Calculated properties

[PET-OMAD-S (machine-learned potential)] NiAuMg2 (space group P4/mmm), biaxially strained by +1% in the (110) plane (remark: doubtful: it relaxed to a cell whose proportions differ from the given one's by over 8%): V/N = 16 A^3/atom
[DFT (PBE)] ordered ScIn0.5Ga0.5O3 (space group Cm), uniaxially strained by +1.5% along [010]: energy relative to the unstrained structure = 1.607 meV per atom, longitudinal stress in uniaxial tension (+) or compression (−) = 2.765 GPa
[DFT-LDA] Ti2ZrS3Se3 (space group P3m1), uniaxially strained by +1.5% along [1-100]: energy relative to the unstrained structure = 1.645 meV per atom, longitudinal stress in uniaxial tension (+) or compression (−) = 1.724 GPa
[rev-vdW-DF2] SnSiNSb (space group P3m1), pressurized to 6 GPa: V/N = 22 A^3/atom
[DFT (PBE)] HfNbC2 (space group P4/mmm): bulk modulus B0 = 267 GPa
[PET-MAD-S 1.6+D3(BJ) (machine-learned potential)] ordered In0.5Sc0.5N (space group C2/m): wavenumber of the lowest-lying optical phonon at the Brillouin zone centre (negative if imaginary) = 133.8 cm⁻¹
[DFT (PBE)] ordered Si0.5Ge0.5 (space group Ama2), uniaxially strained by +2% along [010]: energy relative to the unstrained structure = 2.990 meV per atom, longitudinal stress in uniaxial tension (+) or compression (−) = 2.116 GPa
[DFT (PBE)] hexagonal BaVS3 (space group P63/mmc): V/N = 22 A^3/atom; vs experimental value: volume = 22.06 Å³/atom (diffraction)